Computed values

[r²SCAN-L] FrRb2Ag3Sb2 (space group R-3m, #166), neutral antisite Fr on the Rb sublattice, pure-element reservoirs, 32-atom supercell (remark: doubtful: it includes the strain energy of another functional's geometry): formation enthalpy = 0.2 eV
[DFT-LDA] MgZn4Se5(100) surface (space group I-4, #82), 9.0 Å thick layer (remark: doubtful: it includes the strain energy of another functional's geometry): specific surface energy = 0.9 J m⁻²
[PET-MAD-S 1.6 (machine-learned potential)] La3Au2Si4(010) surface (space group C2/m, #12), 4.2 Å thick layer: specific surface energy = 1.2 J m⁻²
[DFT (r2SCAN)] rhombohedral barium bismuthate (space group R-3, #148), P-for-O substitution, on 1 of 18 sublattice sites: calculated ε(lowest unoccupied) − ε(highest occupied) = 0.000 eV
[DFT (PBEsol)] orthorhombic AgCNS, Mg-for-Ag substitution, on 1 of 8 sublattice sites: calculated largest E_g near the Fermi energy = 1.082 eV, calculated ε(lowest unoccupied) − ε(highest occupied) = 0.079 eV [expt.: AgCNS (C2/c): band gap 3.4 eV (powder, nanostructure, diffuse reflectance)]
[PBEsol+DMFT] MgSnCoF6(11-20) surface (space group P312, #149), 10.6 Å thick layer: max. long-lived d moment (PM state) = 2.939 Bohr magnetons, max. d-shell μ_inst = 2.950 Bohr magnetons
[r²SCAN+SOC] ZrTaC2 (space group P4/nmm, #129) (remark: doubtful: it includes the strain energy of another functional's geometry): ΔH_f = -0.9 eV per atom
[hybrid DFT (HSE06)] Rh5Ni(110) surface (space group P4/mmm, #123), 7.5 Å thick layer: N(E) within ~0.2 eV of E_F = 1.500 states/eV per atom
[PET-OMAD-S (machine-learned potential)] LaAuN (space group P4/nmm), neutral N vacancy, 24-atom cell, from the pure elements: formation enthalpy = -1.1 eV
[hybrid DFT (HSE06)] ferroelectric lithium niobate (space group R3c, #161), Bi-for-Nb substitution, on 1 of 8 sublattice sites (remark: doubtful: it includes the strain energy of another functional's geometry): ΔE_sub = 7.7 eV
[SevenNet-0 (machine-learned potential)] Ir3Cu (space group P4/mmm, #123): compression modulus = 284 GPa
[N12-SX] Ga4Al2N5P (space group R3), C substituting for N (site 3 of 3), 1 in 10: calculated ε(lowest unoccupied) − ε(highest occupied) = 0.000 eV
[optB88-vdW] TaNb2WS8 (space group R3m, #160), Cl-for-S substitution (site 5 of 8), on 1 of 24 sublattice sites (remark: doubtful: it includes the strain energy of another functional's geometry): ΔE_sub = -0.6 eV
[DFT (r2SCAN)] SnTe3(100) surface (space group P4/nmm, #129), 8.8 Å thick layer: mean nearest-neighbour (NN) spacing = 2.904 Å, distance between the top and bottom atomic planes of the slab = 7.091 Å, minimum distance between any two atoms = 2.690 Å
[hybrid DFT (HSE06)] Li2CuSn2, (001)-oriented slab, ~10 Å thick, outermost Li replaced by Zn: calculated bandgap energy = 0.0 eV
[DFT (r2SCAN)] La3Pt2CuIn3(10-10) surface (space group P-62m, #189), 6.7 Å thick layer (remark: doubtful): N(E) within ~0.2 eV of E_F = 0.634 states/eV per atom